Simulation summary

Q: What does LDA give for NbTiO4 (P4/mmm) (+1.6% uniaxial strain along [001], other dimensions held)?
A: The magnetic moment per atom is 0.16 Bohr magnetons per atom.

Q: What does HSE06 give for Fe4O5 (Cmcm, orthorhombic) (remark: not the ground state)?
A: The magnetic moment per atom is 2.00 Bohr magnetons per atom.

As measured, unstrained Co0.75Mn0.25 (alloy, Fm-3m) has a saturation moment per atom of 0.5 μB (magnetisation).
Q: What does r²SCAN+rVV10 give for MnCo3 (P4/mmm, tetragonal) (-2% biaxial strain in the (001) plane)?
A: The magnetic moment per atom is 2.21 Bohr magnetons per atom.

Task: estimate the r²SCAN result for Nb4FeS8 (F-43m, cubic).
Answer: magnetic moment per atom 0.31 Bohr magnetons per atom

Q: What does LDA give for MnGe3S2Se2 (Imm2, orthorhombic) (+3% biaxial strain in the (001) plane, other dimensions held)?
A: The magnetic moment per atom is 0.62 Bohr magnetons per atom.

Q: What does PBEsol give for NiAs-type CrSb (at 10 GPa)?
A: The magnetic moment per atom is 1.18 Bohr magnetons per atom.

Task: estimate the LDA result for RuCo3GeSi3 (R3).
Answer: magnetic moment per atom 0.08 Bohr magnetons per atom

Q: What does rev-vdW-DF2 give for Mn2P2S3Se3 (Cm, monoclinic) (-1.5% biaxial strain in the (001) plane)?
A: The magnetic moment per atom is 0.00 Bohr magnetons per atom.

Q: What does r²SCAN give for Na8Ag6Mn2O9 (P-3, trigonal)?
A: The magnetic moment per atom is 0.00 Bohr magnetons per atom.

Q: What does PBE+U give for BaFe7O9 (Pmm2, orthorhombic)?
A: The magnetic moment per atom is 0.23 Bohr magnetons per atom.

Task: estimate the WC result for CoPdNi2 (R3m).
Answer: magnetic moment per atom 0.82 Bohr magnetons per atom

Q: What does LDA (VWN) give for FeGe2 (Fmmm)?
A: The magnetic moment per atom is 0.00 Bohr magnetons per atom.

Task: estimate the r²SCAN result for Ca2MoCrO6 (P4/mmm, tetragonal).
Answer: magnetic moment per atom 0.00 Bohr magnetons per atom

Task: estimate the r²SCAN result for AgCrTaO5 (C2/c, monoclinic).
Answer: magnetic moment per atom 0.25 Bohr magnetons per atom

Q: What does PBE give for a two-dimensional crystal of VSnSe4 (remark: doubtful)?
A: The magnetic moment per atom is 0.13 Bohr magnetons per atom.

Q: What does WC give for Fe2PtNi9 (P4/mmm)?
A: The magnetic moment per atom is 0.97 Bohr magnetons per atom.